1. lithium copper iron oxide LiCuFe₄O₈ (space group R3m): r2SCAN net spin moment 0.86 μB/atom
2. Mo₃S₃Te (space group R3̄): a Pourbaix diagram (r²SCAN+rVV10, with tabulated energies of ions and oxides) mole fraction of constituent elements other than O and H leached or evolved as gas at 0 V, pH 0 21 %, volume of O-bearing solid corrosion products normalized to the volume of material consumed (pH 0, 0 V) 0.0
3. molybdenum iron boride Mo₂FeB₂ (space group P4/mbm): r2SCAN shear modulus G 186 GPa, E 460 GPa
4. V9O8Cl2 (space group R-3m): r²SCAN+rVV10 (remark: the magnetic order is undecided) site magnetic moment (max.) 2.09 Bohr magnetons, μ_0M_s 0.17 T, energy of the lowest non-ferromagnetic order relative to the ferromagnetic state -446 meV per magnetic atom
5. cesium selenide Cs₂Se₂ (space group P6̄2m): r²SCAN+rVV10 D_calc 4.08 g/cc, decomposition energy ΔEd (compound minus competing phases) 28 meV atom⁻¹, atomization energy per atom 2.89 eV atom⁻¹
6. O₃SbTl (space group Fd3̄m): r2SCAN Tl s-orbital contribution to the top of the valence band 43 %
7. tetragonal CsPb2Br5 (space group I4/mcm): r²SCAN+rVV10 D_calc 5.88 g/cc, decomposition energy ΔEd (compound minus competing phases) -17 meV atom⁻¹, atomization energy per atom 3.14 eV atom⁻¹
8. lithium zinc indium silicide Li₃ZnInSi₂ (space group R3m): HSE06 computed smallest direct gap 0.96 eV
9. cesium copper oxide CsCuO (space group I4/mmm): r2SCAN D_calc 4.80 g/cc, decomposition energy ΔEd (compound minus competing phases) -55 meV atom⁻¹, atomization energy per atom 3.54 eV atom⁻¹
10. lithium barium phosphide Li₄BaP₂ (space group R3̄m): AFQMC on cohesion (with the RPA's size correction) AFQMC cohesive energy 3.17 eV atom⁻¹, relative correlation contribution to the cohesive energy 40 %
11. magnesium telluride MgTe (space group Pm3̄n): HSEsol computed smallest direct gap 2.99 eV, D_calc 3.07 g/cc; vs observed: MgTe (F-43m): band gap 3.5 eV (quoted in the Experimental column of Table 1); MgTe (wurtzite, P63mc): density 3.85 g/cm³
12. AsLu₂O₈Ta (space group I4̄): r2SCAN net spin moment 0.00 μB/atom